Calculated properties

formula; space group; system; theory; remark; result; lab value
BaSrHf2O6; P4/mmm; +1.6% biaxial strain in the (110) plane; DFT (PBEsol); -; "lattice constant a 4.136 Å; lattice constant c 8.381 Å; density 7.853 g/cm³; mean distance to the nearest neighbour 2.237 Å; shortest distance from O to its first shell of neighbours 2.065 Å; longest distance from O to its first shell of neighbours 2.126 Å"; -
GeInSbTe₄; I4̄m2; -; PET-OMAD-S (machine-learned potential); -; formation energy -0.06 eV/atom; -
Al₃In₄N₈Sc; Pm; -; r2SCAN meta-GGA; -; mean distance from the In site to its 4 nearest neighbours 2.131 Å; -
GaAl4As5; I-4; -; r2SCAN+D3(BJ); doubtful: it includes the strain energy of another functional's geometry; formation energy -0.56 eV/atom; -
Ga₃O₆Sc; Cm; +2% biaxial strain in the (001) plane; DFT (PBEsol); -; "longest distance from O to its first shell of neighbours 2.179 Å; strain normal to the (001) plane -1.200 %"; -
Ge₂Pd₂Th; I4/mmm; -; DFT (PBEsol); -; "density of states within about 0.2 eV of the Fermi level 0.458 states/eV per atom; shear modulus (Hill average) 50.85 GPa; Young's modulus (Hill average) 136.6 GPa; elastic constant C11 197.6 GPa; elastic constant C12 99.24 GPa; elastic constant C13 126.8 GPa"; -
SSe₃SnZr; P3m1; -1% biaxial strain in the (0001) plane; CHGNet 0.3.0+D3(BJ) (machine-learned potential); -; "energy relative to the unstrained cell 0.834 meV/atom; mean in-plane stress, positive in tension -0.602 GPa"; -
ordered W₀.₅Mo₀.₅; Pmmm; -1.5% biaxial strain in the (100) plane; DFT (PBEsol); -; volume 15.2 Å³/atom; -
AuO2; Cmcm; -; DFT-LDA; -; density of states within about 0.2 eV of the Fermi level 0.769 states/eV per atom; -
TiSi4C5; R3m; +1% biaxial strain in the (0001) plane; PET-MAD-S 1.6+D3(BJ) (machine-learned potential); -; volume 10.9 Å³/atom; -
BrIn₂P; -; 2D sheet; rSCAN; -; ionization energy 5.74 eV; -
InGaS2; -; sheet, -1.5% uniaxial strain in its plane, at right angles to a shortest lattice vector; DFT (PBEsol); -; "mean distance to the nearest neighbour 2.418 Å; height between the outermost atoms 4.931 Å; shortest distance from S to its first shell of neighbours 2.357 Å; longest distance from S to its first shell of neighbours 2.484 Å; transverse strain in the plane 0.479 %"; -
S₂Te₂TiW; P3m1; -; r2SCAN+D3(BJ); -; "density 6.877 g/cm³; mean distance to the nearest neighbour 2.530 Å; lattice constant a 3.428 Å; lattice constant c 13.08 Å; mean distance from the W site to its 6 nearest neighbours 2.584 Å"; -
LiO₂P; P4mm; -; rev-vdW-DF2; without LO-TO splitting; highest zone-center phonon frequency 587 cm-1; -
C₂Mo₃V; Pc; -; PET-OMAD-S (machine-learned potential); -; formation energy -0.30 eV/atom; -
ordered GaTe₀.₅Se₀.₅; R3m; -; PBE+D3(BJ); -; formation energy -0.42 eV/atom; -
GdHgMgPt; F4̄3m; at 1.5 GPa; DFT (PBEsol); -; "density of states within about 0.2 eV of the Fermi level 0.605 states/eV per atom; spin polarisation near the Fermi level -4.89 %; largest spin moment on one atom 6.981 μB"; -
beta-tungsten disilicide; -; -; revPBE; without LO-TO splitting; highest zone-center phonon frequency 409 cm-1; WSi2 (I4/mmm): highest zone-centre phonon 450 cm⁻¹ (film, Raman scattering)
Ru₃Si₃VZr₂; Amm2; -; DFT (PBEsol); doubtful: it includes the strain energy of another functional's geometry; formation energy -0.80 eV/atom; -
ordered Hf₀.₅Zr₀.₅O₂; Pc; -; GW (G0W0@PBEsol); -; theoretical smallest direct gap 5.939 eV; -
gallium selenide (GaSe); -; 2D sheet; DFT (PBEsol); -; ionization energy 5.88 eV; -
MoPb2; P6422; -1.5% uniaxial strain along [1-100]; EAM (force field); -; volume 25.4 Å³/atom; -
AlCo₈W₃; R3m; -; r2SCAN meta-GGA; -; "density of states within about 0.4 eV of the Fermi level 1.022 states/eV per atom; spin polarisation near the Fermi level -36.37 %; largest spin moment on one atom 1.775 μB"; -
Ge6Si5C; P3m1; -1.6% biaxial strain in the (11-20) plane; DFT (PBEsol); -; volume 19.3 Å³/atom; -
AgGaSeTe; P4/mmm; -; r2SCAN meta-GGA; -; "density of states within about 0.2 eV of the Fermi level 0.399 states/eV per atom; mean Fermi velocity 8.419 10⁵ m/s"; -
Al₂GeTe₄; R3̄m; -; rev-vdW-DF2; -; formation energy -0.09 eV/atom; -
ordered Hf₀.₂₅Zr₀.₇₅O₂; C2/m; -; DFT (PBE); -; volume 11.1 Å³/atom; -
Co₂Hf₃Si₃; Cmcm; +2% biaxial strain in the (001) plane; r2SCAN meta-GGA; -; density of states within about 0.4 eV of the Fermi level 0.676 states/eV per atom; -
SnBr2; -; sheet; HSE06 hybrid DFT; -; ionization energy 6.93 eV; -
ordered Cd₀.₅Zn₀.₅Te; R3m; -; DFT (PBEsol); -; "density 5.846 g/cm³; mean distance to the nearest neighbour 2.670 Å; lattice constant a 4.421 Å; lattice constant c 21.80 Å; shortest distance from Cd to another atom 2.764 Å"; -
BInN₂; R3m; at 8 GPa; DFT (PBE); -; lowest optical phonon at the zone centre (negative if imaginary) 164.3 cm⁻¹; -
rutile-type nickel fluoride; -; +1.6% biaxial strain in the (001) plane, other dimensions held; DFT (PBE); -; net magnetic moment 0.00 μB/atom; -